DFT results

Pb₂Sn₂SeTe₂S (space group Pm) / DFT (PBEsol) / Te–neighbour distance averaged over the 6 closest atoms: 3.149 Å / S–neighbour distance averaged over the 6 closest atoms: 3.013 Å
Pd₂TeSe₆ (space group P3̄1m), (112̄0) slab, slab thickness = 6.7 Å / DFT (PBEsol) / specific surface energy: 0.26 J m-2
HfZrSeTe₃ (space group Cm) / rVV10 / bulk elastic modulus: 29 GPa
In3Sn (space group I4/mmm), (100) surface, 4.7 Å film / hybrid DFT (HSE06) (remark: doubtful) / DOS within ~0.2 eV of EF: 0.431 states/eV per atom
Fe₄Co₃Ni₉ (space group P4̄m2), Pd_Ni center (site 3 of 5), 5.56% Pd substitution / DFT (r2SCAN) / cell parameter a: 3.550 Å / cell parameter along the c axis: 13.99 Å / average of the 12 shortest interatomic distances from the doping site: 2.542 Å / change in cell volume per atom: 1.428 %
MgPb₄Se₅ (space group C2/m) / hybrid DFT (HSE06) / mean atomic volume: 27.7 Å³/atom
cubic dicalcium stannide (space group Fm3̄m), (110) slab, slab thickness = 10.6 Å / DFT (r2SCAN) / specific surface energy: 0.68 J m-2
Zr₂Nb₂Pd (space group I4/mmm), (101) slab, slab thickness = 13.1 Å / DFT (PBEsol) / DOS within ~0.2 eV of EF: 1.001 states/eV per atom
In₂GaP₂As (space group P3̄m1), Se_As center, sublattice concentration 1/4 / hybrid DFT (HSE06) / substitution energy E_sub: -1.23 eV
CuBiO₃ (space group P2₁/c), (001) slab, slab thickness = 8.4 Å / DFT (PBEsol) / VBM depth below vacuum: 5.41 eV
Mn₂IrSi (space group F4̄3m), (110) slab, slab thickness = 6.1 Å / HISS / DOS within ~0.2 eV of EF: 0.325 states/eV per atom / DOS spin polarization near EF: -15.02 % / max. atomic spin moment ms: 4.217 μB
NbMo₃Se₄Te₄ (space group P3m1), Fe_Mo center (next to 6 Te), 8.33% Fe substitution / rVV10 / DOS within ~0.4 eV of EF: 0.354 states/eV per atom / DOS spin polarization near EF: 15.19 % / max. atomic spin moment ms: 1.767 μB
CrV₂S₄ (space group P1̄) / DFT (r2SCAN) (remark: doubtful: the cells may be in different spin or electronic states, so their differences needn't come from the stated change) / DOS within ~0.4 eV of EF: 0.428 states/eV per atom
thallium manganese trichloride (TlMnCl₃) (space group Pnma) / HSE12s / max. atomic spin moment ms: 4.629 μB; vs experiment: TlMnCl3 (phase not stated): ordered moment = 4.7 μB (for Mn, 4.2 K, neutron diffraction)
Ta₃Mo₂ (space group P4/mmm), neutral Oᵢ center, 40-atom supercell, Ta-rich conditions / DFT (r2SCAN) / formation enthalpy: -3.17 eV
Pt₃Ni₄Ge₄ (space group P3m1), neutral V_Pt center (14-fold site), supercell size: 33 atoms, reference: pure elements / SevenNet-l3i5 (machine-learned potential) / formation enthalpy: 1.14 eV
Hf₅Co₂Sb (space group Fmmm) / rev-vdW-DF2 / DOS within ~0.4 eV of EF: 1.048 states/eV per atom
Ir₂Si (space group Pnma), (100) slab, slab thickness = 10.5 Å / DFT-LDA / theoretical energy gap: 0.00 eV
Cu₇GaSi₂ (space group I4/mmm), (100) slab, slab thickness = 5.9 Å / BEEF-vdW (remark: doubtful: it includes the strain energy of another functional's geometry) / specific surface energy: 1.11 J m-2
Co₃CuAl₃ (space group R3m), Hg_Al center (next to 6 Al and 6 Co), 16.7% Hg substitution / optPBE-vdW (remark: doubtful) / DOS spin polarization near EF: -39.96 %
Rh₂Co₃ (space group R3̄m), (101̄1) slab, slab thickness = 4.5 Å / PBEsol+SOC (remark: doubtful: it includes the strain energy of another functional's geometry) / specific surface energy: 2.62 J m-2
Pd₂AsTe (space group P2₁/c) / BEEF-vdW / DOS within ~0.4 eV of EF: 0.473 states/eV per atom
ordered GeSe₀.₅Te₀.₅ (space group R3m), (112̄0) slab, slab thickness = 4.1 Å / hybrid DFT (HSE06) / electron affinity χ: 3.87 eV
fergusonite LaNbO4 (space group C2/c), In substituting for Nb, 1 in 4 / hybrid DFT (HSE06) / cell parameter a: 7.404 Å / b: 11.61 Å / cell parameter along the c axis: 5.276 Å / average of the 4 shortest interatomic distances from the doping site: 2.089 Å / change in cell volume per atom: 1.724 %
Sr₂Au₄CuSi₃ (space group P4̄m2), neutral Cu_Au center (site 1 of 3), 30-atom supercell / DFT (r2SCAN) / DOS within ~0.4 eV of EF: 0.332 states/eV per atom
Th2Zn17-type Y₂Fe₁₇ / DFT (PBEsol) / DOS within ~0.4 eV of EF: 1.325 states/eV per atom / DOS spin polarization near EF: 2.64 % / max. atomic spin moment ms: 2.395 μB; vs experiment: ordered moment = 1.94 μB (for Fe, 10 K, neutron powder diffraction)
Ti₄FeRh (space group P4/mmm) / PET-OMat-S (machine-learned potential) / lowest Γ-point phonon frequency excluding acoustic modes (imaginary reported as negative): 104.9 cm⁻¹
half-Heusler TaIrGe, (110) slab, slab thickness = 12.6 Å / r²SCAN+D3(BJ) / vacuum work function: 4.47 eV
Ti₃Ag₃S₈ (space group R3̄m) / rev-vdW-DF2 / DOS within ~0.4 eV of EF: 0.367 states/eV per atom
Al₄Nb₃C₆ (space group R3̄m) / optB88-vdW / DOS within ~0.4 eV of EF: 0.255 states/eV per atom
Ti₂InN MAX phase, Fe_Ti center, sublattice concentration 1/16 / DFT (r2SCAN) / DOS within ~0.4 eV of EF: 0.501 states/eV per atom / DOS spin polarization near EF: -8.22 % / net spin magnetisation per cell: 2.367 μB / max. atomic spin moment ms: 2.876 μB
Ge₇Si₅ (space group Pm), neutral Si_Ge center (site 7 of 7), 24-atom supercell, Si-rich conditions / DFT (r2SCAN) / formation enthalpy: 0.01 eV